DFT results

CsCl-type CsBr (Pm3̄m, no. 221) (at 6 GPa) was studied in r2SCAN+D3(BJ), where its volume equals 32.0 Å³ per atom. Within PET-OMat-S (machine-learned potential), LaPrCl₆ (P6̄, no. 174) (+1.6% biaxial strain in the (0001) plane) is found to have a volume of 27.4 Å³ per atom. Within PBEsol, BaAlGa (P6̄m2, no. 187) is found to have a formation energy of -0.35 eV per atom. MgFeAu (Amm2, no. 38) (at 5 GPa) was studied in PBE, where its density of states at the Fermi level equals 0.696 states/eV per atom, its spin polarisation near the Fermi level equals -52.73 % and its largest spin moment on one atom equals 2.621 μB. Within GFN1-xTB (tight binding), SiGe7 (P-43m) (+0.8% biaxial strain in the (111) plane) (remark: doubtful: so small a gap may close between the k-points) is found to have a calculated band gap of 0.07 eV. Mo₄SSe₇ (Cm, no. 8) (+1.6% uniaxial strain along [010]) was studied in GFN1-xTB (tight binding) (remark: doubtful: it relaxed to a cell whose proportions differ from the given one's by over 8%), where its calculated band gap equals 0.87 eV. SnNbH₄ (R3̄m, no. 166) was studied in PET-OMat-S (machine-learned potential), where its bulk modulus equals 90 GPa. Within PBEsol, AlTaO₄ (C2/m, no. 12) (+1.5% shear strain between [010] and [001]) is found to have a calculated band gap of 3.93 eV. Within PBEsol, LaGaO3 (Pm-3m) is found to have a volume of 11.6 Å³ per atom. When LaGaO3 (Pnma) is measured, the volume is 11.78 Å³/atom (diffraction). Within PBE, HfTi₂VS₈ (P2/m, no. 10) (remark: doubtful: it includes the strain energy of another functional's geometry) is found to have a formation energy of -1.18 eV per atom. Within PBE, Pb2HfTiO6 (P4mm) is found to have a hole mass (harmonic mean over directions) of 0.522 m_e. Within r2SCAN, Cd₃S₂Te (P3m1, no. 156) (-3% biaxial strain in the (0001) plane) is found to have a lowest optical phonon at the zone centre (negative if imaginary) of 24.95 cm⁻¹. WCo2 (Fd-3m) was studied in EAM (force field), where its volume equals 12.8 Å³ per atom. Within LDA, LaScBr₄Cl₂ (Pm, no. 6) (+1.5% uniaxial strain along [001], other dimensions held) is found to have a calculated smallest direct gap of 2.244 eV. Within HSE06@PBE, Cd4SnSiO8 (F-43m) is found to have a calculated band gap of 1.92 eV. Within PET-OMAD-S (machine-learned potential), Zn₂AsBr (R3m, no. 160) (+0.75% uniaxial strain along [11-20]) is found to have a lowest optical phonon at the zone centre (negative if imaginary) of 37.64 cm⁻¹. Within PET-MAD-S 1.6 (machine-learned potential), InGaNAs (P3m1, no. 156) (+2.4% biaxial strain in the (0001) plane) is found to have a volume of 19.6 Å³ per atom. Ta₂S₅ (I4/mmm, no. 139) was studied in PET-MAD-S 1.6 (machine-learned potential), where its elastic Debye temperature equals 257.6 K. Within rVV10, Al₃B₃N₄Sb₂ (P3m1, no. 156) is found to have a density of states within about 0.4 eV of the Fermi level of 0.156 states/eV per atom. Within PBE, a free-standing 2D crystal of ZrSeTe is found to have a lattice constant a of 3.880 Å, a mean distance to the nearest neighbour of 2.767 Å, a height between the outermost atoms of 3.368 Å, a shortest distance from Zr to its first shell of neighbours of 2.686 Å and a longest distance from Zr to its first shell of neighbours of 2.928 Å. LiBiCr₄O₈ (I4̄m2, no. 119) was studied in PBEsol (remark: doubtful), where its hole mass (harmonic mean over directions) equals 1.974 m_e. Within PBEsol, HfZr₅N₆ (Cm, no. 8) (-2.4% biaxial strain in the (001) plane) is found to have a longest distance from Zr to its first shell of neighbours of 2.339 Å and a strain normal to the (001) plane of 1.747 %. Within rev-vdW-DF2, HgSnSeTe (P6̄m2, no. 187) is found to have a volume of 35.9 Å³ per atom. GaB3N2P2 (Pmm2) was studied in rVV10, where its electron effective mass equals 0.51 electron masses. Within PBEsol, CsRbGe₂I₆ (P4/mmm, no. 123) is found to have a volume of 40.3 Å³ per atom. Within SevenNet-0 (machine-learned potential), LaAlO₃ (Imma, no. 74) is found to have a shear modulus (Hill average) of 88.70 GPa and a Young's modulus (Hill average) of 227.8 GPa. HfZrTi₂O₈ (P4̄m2, no. 115) (-2.4% biaxial strain in the (110) plane) was studied in AM05, where its volume equals 12.5 Å³ per atom. Within PW91, Cs₂SrV₄O₁₂ (P4/mmm, no. 123) (+3% uniaxial strain along [001]) (remark: doubtful) is found to have a hole mass (harmonic mean over directions) of 3.283 m_e. Sb₂SeTe₂ (R3m, no. 160) (-0.8% biaxial strain in the (0001) plane) was studied in r2SCAN+rVV10, where its calculated band gap equals 0.25 eV. In experiments on unstrained Sb2SeTe2 (alloy, R-3m), the band gap is 0.24 eV (300 K, infrared transmission). Within PBEsol, NbPCl (P6̄m2, no. 187) is found to have a density of states within about 0.4 eV of the Fermi level of 0.648 states/eV per atom. Within LDA, Cd5STe4 (R3m) is found to have a volume of 31.2 Å³ per atom. Within PBEsol, CdHg₄SeTe₄ (R3̄m, no. 166) (remark: doubtful) is found to have a density of states within about 0.2 eV of the Fermi level of 0.505 states/eV per atom.